DFT results

scandium tantalate (Cmc2<sub>1</sub>), pressure: 5 GPa; r2SCAN; calculated VBM–CBM gap 4.3 eV
AlInO<sub>3</sub> (R3c), (0001)-plane biaxial strain: -1%; MACE-MPA-0 (machine-learned potential); energy relative to the unstrained structure 2.955 meV atom⁻¹; avg. in-plane stress (+ = tension) -4.497 GPa
ZrNiAl-type AlPdY, (11-20)-plane biaxial strain: -3%; PET-OMAD-S (machine-learned potential); volume 19 Å³ per atom
ZnNaP (P6<sub>3</sub>mc); BLYP; stiffness matrix element C13 4.30 GPa; stiffness matrix element C33 49.62 GPa; stiffness matrix element C44 5.42 GPa; Voigt-Reuss-Hill Poisson ratio ν<sub>VRH</sub> 0.273
NbMo7N8 (P3m1), -2% uniaxial strain along [0001]; PBE; lattice parameter along the a axis 5.802 Å; unit-cell edge length c 5.572 Å; calculated density 8.961 g cm⁻³; mean NN distance 2.155 Å; shortest center-to-vertex distance in the Mo coordination polyhedron 2.148 Å; longest Mo bond length in the first coordination shell 2.208 Å
Al<sub>4</sub>PAs<sub>3</sub> (Pmm2), (001)-plane biaxial strain: +2%; LAK; volume 23 Å³ per atom
zirconium germanate (Cmmm); PBEsol (remark: doubtful); formation enthalpy -2.6 eV atom⁻¹
PZT 50/50 (P4/mmm); PBE; calculated density 7.903 g cm⁻³; mean NN distance 2.163 Å; lattice parameter along the a axis 4.101 Å; unit-cell edge length c 8.114 Å; average distance from the Zr site to its 6 nearest neighbors 2.078 Å
PbTaCSn (R3m); r²SCAN+rVV10; formation enthalpy 0.3 eV atom⁻¹
VMoC (P3m1), in the unit cell of TaVC; r2SCAN; DOS near E<sub>F</sub> (about ±0.2 eV) 0.527 states/eV per atom; avg. Fermi velocity v<sub>F</sub> 4.457 10⁵ m/s
GeSb2Se2Te2 (R3m); rVV10; volume 30 Å³ per atom
SnMn<sub>3</sub>N (R-3m), pressure: 8 GPa; LDA; net magnetic moment μ 0.0 μB/atom [lab value: SnMn3N (perovskite, Pm-3m) at ambient pressure: saturation moment per atom = 0.396 μB (ferromagnetic, per Mn atom)]
Ge<sub>2</sub>SSe (P2<sub>1</sub>/m), under uniaxial strain of -2.4% in the [100] direction; rev-vdW-DF2; longest S bond length in the first coordination shell 2.502 Å; average strain perpendicular to the loading direction 0.688 %
InAuO<sub>2</sub> (P3m1); PBEsol (remark: doubtful); formation enthalpy -0.5 eV atom⁻¹
PtPdGeSi (Pm), -1% uniaxial strain along [100]; PET-OMat-S (machine-learned potential); energy relative to the unstrained structure 0.413 meV atom⁻¹; tension-positive uniaxial stress -0.808 GPa
ZnHgCdSe<sub>3</sub> (P3m1); Stillinger-Weber (force field) (remark: without LO-TO splitting); highest Γ-point phonon frequency 313 cm⁻¹
Ga<sub>2</sub>SeS (P-6m2); PBE+D4; calculated minimum direct band gap 1.089 eV
Co7GeSi (P3m1); PET-OMat-S (machine-learned potential); volume 11 Å³ per atom
Hf<sub>3</sub>CN<sub>2</sub> (C2/m); PET-OMAD-S (machine-learned potential); G<sub>VRH</sub> 167.2 GPa; Young's modulus (Voigt–Reuss–Hill average) 410.9 GPa; Voigt-Reuss-Hill Poisson ratio ν<sub>VRH</sub> 0.229; polycrystalline longitudinal elastic wave velocity v<sub>l</sub> 5.897 km/s; speed of sound (shear waves, polycrystal) 3.498 km/s; θ<sub>D</sub>^el 508.7 K
NaCl-type lutetium mononitride, (001)-plane biaxial strain: +0.8%; LDA; volume 13 Å³ per atom [lab value: unstrained LuN (Fm-3m): volume = 13.53 Å³/atom (diffraction)]
Li<sub>2</sub>NaF<sub>3</sub> (Immm), pressure: 1.5 GPa; r2SCAN; calculated VBM–CBM gap 8.7 eV
PtHfS<sub>2</sub>Se<sub>2</sub> (P2/m); rev-vdW-DF2; bulk modulus K 39 GPa
titanium disilicide (Fm-3m); PBEsol; volume 17 Å³ per atom [lab value: TiSi2 (Fddd): volume = 14.14 Å³/atom (diffraction)]
MoWS<sub>4</sub>, sheet, in the unit cell of WMoSe<sub>4</sub>; PBE0@PBE; calculated VBM–CBM gap 2.0 eV
LiHF2 (R-3m); HSE06@PBE; calculated VBM–CBM gap 10.3 eV
TaWS<sub>3</sub>Se (P3m1); PBE+D3(BJ); volume 19 Å³ per atom
TiZrBa<sub>2</sub>O<sub>6</sub> (Fm-3m), (001)-plane biaxial strain: +3%; PBE; energy relative to the unstrained structure 21.91 meV atom⁻¹; avg. in-plane stress (+ = tension) 8.120 GPa
MoW (Cmme), pressure: 6 GPa; EAM (force field); volume 15 Å³ per atom
AlInPAs (Pmm2); HSE06@PBE; calculated minimum direct band gap 1.482 eV
BaTiSb2 (I4/mmm); SevenNet-l3i5 (machine-learned potential); stiffness matrix element C44 16.87 GPa; Voigt-Reuss-Hill Poisson ratio ν<sub>VRH</sub> 0.320; polycrystalline longitudinal elastic wave velocity v<sub>l</sub> 3.289 km/s; speed of sound (shear waves, polycrystal) 1.693 km/s; θ<sub>D</sub>^el 179.1 K
Zn<sub>6</sub>PrLaSi<sub>4</sub> (P6/mmm), (0001)-plane biaxial strain: -2.4%; PET-OMat-S (machine-learned potential); volume 18 Å³ per atom
GdInGa2O6 (Cm); SevenNet-l3i5 (machine-learned potential); volume 13 Å³ per atom